DFT results

Pt8SnGe (C2/m) was studied in BEEF-vdW, where its volume equals 18 Å³ per atom.

Mg3SSe2 (Immm) was studied in TM, where its volume equals 19 Å³ per atom.

Pd5AuIn2 (I4/mmm, tetragonal) was studied in optB88-vdW, where its volume equals 17 Å³ per atom.

BaPdBiO6 (P312, trigonal) was studied in SevenNet-0 (machine-learned potential), where its volume equals 17 Å³ per atom.

MgY2Ir2 (Immm, orthorhombic) (at a pressure of 1.5 GPa) was studied in hybrid DFT (HSE06), where its volume equals 20 Å³ per atom.

KC (P-62m) was studied in PET-MAD-S 1.6 (machine-learned potential), where its volume equals 24 Å³ per atom. Experimentally, KC (C2/m) has a volume of 32.07 Å³/atom (diffraction).

W10CuAg (Immm, orthorhombic) was studied in PET-OMat-S (machine-learned potential), where its volume equals 16 Å³ per atom.

Ra2BaSr3Se6 (Cm, monoclinic) was studied in PET-MAD-S 1.6 (machine-learned potential), where its volume equals 35 Å³ per atom.

Within HSE12, Hg3ZnSe2Te2 (R3m) is found to have a volume of 31 Å³ per atom.

Co3Al2Ge2 (Immm, orthorhombic) ((100)-plane biaxial strain: -0.5%) was studied in CHGNet 0.3.0 (machine-learned potential), where its volume equals 13 Å³ per atom.

ZnS (P3m1, trigonal) ((11-20)-plane biaxial strain: -1%) was studied in DFT-PBEsol, where its volume equals 19 Å³ per atom. Measurements on unstrained ZnS (4-layer polytype, P63mc) find a volume of 19.81 Å³/atom (diffraction).

Within HSE06+D3, CuAu-ordered CuAlSe2 (P-4m2) (-1.6% uniaxial strain along [110]) (remark: doubtful: the cell may not be fully relaxed) is found to have a volume of 22 Å³ per atom. In the lab, unstrained CuAlSe2 (I-42d) shows a volume of 21.54 Å³/atom (diffraction).

Within SevenNet-0 (machine-learned potential), BaLaTe2 (R-3m, rhombohedral) ((0001)-plane biaxial strain: +2%) is found to have a volume of 40 Å³ per atom.

Within DFT-PBEsol, Sn4GeSeTe4 (R3m, rhombohedral) is found to have a volume of 29 Å³ per atom.

Within DFT (r2SCAN), WC-type TaAs is found to have a volume of 17 Å³ per atom.

Within B1WC, cubic CaSiO3 perovskite (Pm-3m) (+3% biaxial strain in the (110) plane) is found to have a volume of 9 Å³ per atom. Measurements on unstrained CaSiO3 (P-1) find a volume of 13.36 Å³/atom (diffraction).

L21 LaAg2In was studied in HISS, where its volume equals 24 Å³ per atom. In the lab, it shows a volume of 22.90 Å³/atom (diffraction).

Within rev-vdW-DF2, YCo2SiSb (I4mm, tetragonal) is found to have a volume of 17 Å³ per atom.

Within DFT-PBEsol, ScPd2Ga (P4/mmm) is found to have a volume of 16 Å³ per atom. As measured, ScPd2Ga (Fm-3m) has a volume of 15.97 Å³/atom (diffraction).

Hf3Zn2In (P4/mmm) was studied in hybrid DFT (HSE06), where its volume equals 19 Å³ per atom.

Within DFT (r2SCAN), rhombohedral silver fulminate (AgNCO) (at a pressure of 12 GPa) is found to have a volume of 12 Å³ per atom. Measurements on AgNCO (R-3) at ambient pressure find a volume of 16.27 Å³/atom (diffraction).

ZrRu2Ge (P4/mmm, tetragonal) was studied in MS2, where its volume equals 15 Å³ per atom.

Within DFT-PBEsol, ordered AlP0.8As0.2 (Imm2, orthorhombic) is found to have a volume of 21 Å³ per atom.

body-centered cubic Sr was studied in PET-OMAD-S (machine-learned potential), where its volume equals 51 Å³ per atom. As measured, Sr (Fm-3m) has a volume of 56.32 Å³/atom (diffraction).